Compound	Space group	Case	Functional	Result	experimental value
α-LiAlSi2O6	-	-	r²SCAN	lattice parameter along the a axis 9.495 Å; length of lattice vector b 8.387 Å; unit-cell edge length c 5.221 Å; beta 110.42 °	a = 9.466, b = 8.394, c = 5.22 Å (295 K, synchrotron powder XRD, on the paper's own axes)
Re2P	Pnma, #62	-	HSEsol	lattice parameter along the a axis 5.480 Å; length of lattice vector b 2.916 Å; unit-cell edge length c 9.947 Å	a = 5.54, b = 2.939, c = 10.04 Å (diffraction, on the paper's own axes)
CaC2-type KO2	-	-	r2SCAN0	theoretical energy gap 3.50 eV	-
CuH	P6_3mc, #186	-	r2SCANh	E_form 0.08 eV atom⁻¹	formation enthalpy = 21 kJ/mol (298 K, polymeric solid)
CsIO3	R3m	-	r²SCAN	lattice parameter along the a axis 6.632 Å; unit-cell edge length c 8.122 Å	a = 6.605 Å
spinel ZnCr2S4	-	-	PBE	volume per atom 17.9 A^3/atom	volume = 17.78 Å³/atom (diffraction)
Ba2V4Te3O18	C2/c	-	HSE06, corrected for spin-orbit coupling	theoretical lowest direct bandgap 4.35 eV	-
zinc-blende CuI	-	geometry optimized at the r²SCAN+rVV10 level	mTASK	theoretical lowest direct bandgap 2.72 eV	band gap = 3.06 eV (sphalerite, 298 K)